Computed values

With revTPSS, we obtain for V6PdPt (space group Pm-3) (1 + 1 superlattice) (remark: doubtful: it includes the strain energy of another functional's geometry) an E_form of -0.28 eV/atom.

Calculations on HfRu2Cu (space group P4/mmm) with PET-OMAD-S (machine-learned potential) yield an E_form of -0.23 eV/atom.

With SOGGA, we obtain for Cu10InPb (space group Pmmm) (remark: doubtful: it includes the strain energy of another functional's geometry) an E_form of 0.09 eV/atom.

With r2SCAN, we obtain for K4Sn4As2SbP (space group Cm) an E_form of -0.46 eV/atom.

With SevenNet-l3i5 (machine-learned potential), we obtain for Sr2AlInSn3 (space group Cm) (1 + 1 superlattice) an E_form of -0.39 eV/atom.

With HSE06, we obtain for Ti3Zn (space group Pm-3m) (remark: doubtful: it includes the strain energy of another functional's geometry) an E_form of -0.04 eV/atom.

With SCAN, we obtain for Cs2MoI3Br3 (space group P3m1) (1 + 1 superlattice) (remark: doubtful: it includes the strain energy of another functional's geometry) an E_form of -1.27 eV/atom.

Calculations on NbCu2 (space group Fd-3m) with SevenNet-l3i5 (machine-learned potential) yield an E_form of 0.04 eV/atom.

Calculations on BaZnSbF (space group P4/nmm) with HSE06 (remark: doubtful: it includes the strain energy of another functional's geometry) yield an E_form of -1.95 eV/atom.

With SCAN, we obtain for Zn2VSe2S2 (space group C2) (1 + 1 superlattice) (remark: doubtful: it includes the strain energy of another functional's geometry) an E_form of -0.75 eV/atom.

With PET-OMat-S (machine-learned potential), we obtain for Co2NiPtCu6 (space group Pm) an E_form of 0.03 eV/atom.

Calculations on Y2N (space group P63mc) with PBEsol yield an E_form of -1.20 eV/atom.

Calculations on Sr2LiAgIn4Sn2 (space group Aem2) (2 + 2 superlattice) with PBEsol yield an E_form of -0.42 eV/atom.

With vdW-DF-cx, we obtain for CuF2 (space group P4_2/mnm) (remark: doubtful: it includes the strain energy of another functional's geometry) an E_form of -1.52 eV/atom. Experiment gives CuF2 (P21/c) a formation enthalpy of -542.7 kJ/mol (298 K).

Calculations on YLuNb2O8 (space group C2) (1 + 1 superlattice) with r2SCAN yield an E_form of -3.50 eV/atom.

With RPA@r²SCAN, we obtain for HfRh2P2 (space group P-3m1) an E_form of -0.89 eV/atom.

Calculations on In4TeS (space group C2/m) (2 + 2 superlattice) with PBEsol yield an E_form of -0.22 eV/atom.

With MACE-MPA-0 (machine-learned potential), we obtain for Ti2Ni3 (space group I4/mmm) an E_form of -0.39 eV/atom.

Calculations on Zn2C3 (space group C2/m) with PBEsol yield an E_form of 0.65 eV/atom.

With r2SCAN, we obtain for Sr3NBi (space group P63/mmc) an E_form of -1.07 eV/atom.

Calculations on IrGe (space group Pnma) with r2SCAN yield an E_form of -0.35 eV/atom. When it is measured, the formation enthalpy is -66.2 kJ/mol (by direct synthesis calorimetry).

With PBEsol, we obtain for HfScRu (space group Pmmm) (1 + 1 superlattice) an E_form of -0.43 eV/atom.

With RPA@r²SCAN, we obtain for TaNb5 (space group P-3m1) an E_form of -0.01 eV/atom.

With MACE-MPA-0 (machine-learned potential), we obtain for a sheet of Co2AsTe2 (remark: doubtful: it includes the strain energy of another functional's geometry) an E_form of -0.22 eV/atom.